* (0001) alpha-quartz SiO₂ surface, 7.4 Å film: DFT-LDA (remark: doubtful: it includes the strain energy of another functional's geometry) surface energy σ 2.6 J/m²; vs experimental value: SiO2 (quartz, P3121): mean surface energy 0.78 J/m² (powder)
* (110) ZrTi₂N₃ surface [No. 139], 8.7 Å film: DFT (PBEsol) average distance from each atom to its closest neighbor 2.050 Å, slab thickness between the outermost nuclei 6.746 Å, min. internuclear distance 1.965 Å
* Sn₂Si₄C₅Ge [No. 156]: DFT (PBE) a-axis lattice constant 3.380 Å, unit-cell parameter c 17.00 Å
* Sb₂SSeTe [No. 6], free-standing 2D crystal, 1 layer: PBEsol+D3(BJ) calculated bandgap energy 0.7 eV
* wurtzite GaN [P63mc]: HSE06@PBE calculated bandgap energy 2.9 eV; vs experimental value: band gap 3.5 eV (wurtzite)
* Ge2SbAuTe5 [P3m1], (11-20) surface, 4.2 Å film: DFT (PBEsol) surface energy σ 0.2 J/m²
* Th3Tl5 [Cmcm]: DFT (PBEsol) density of states within about 0.4 eV of the Fermi energy 0.621 states/eV per atom
* InGa₂AlAs₄ [No. 115], cadmium atom occupying an indium lattice site, 1 in 4: DFT-LDA calculated E_LUMO − E_HOMO 0.000 eV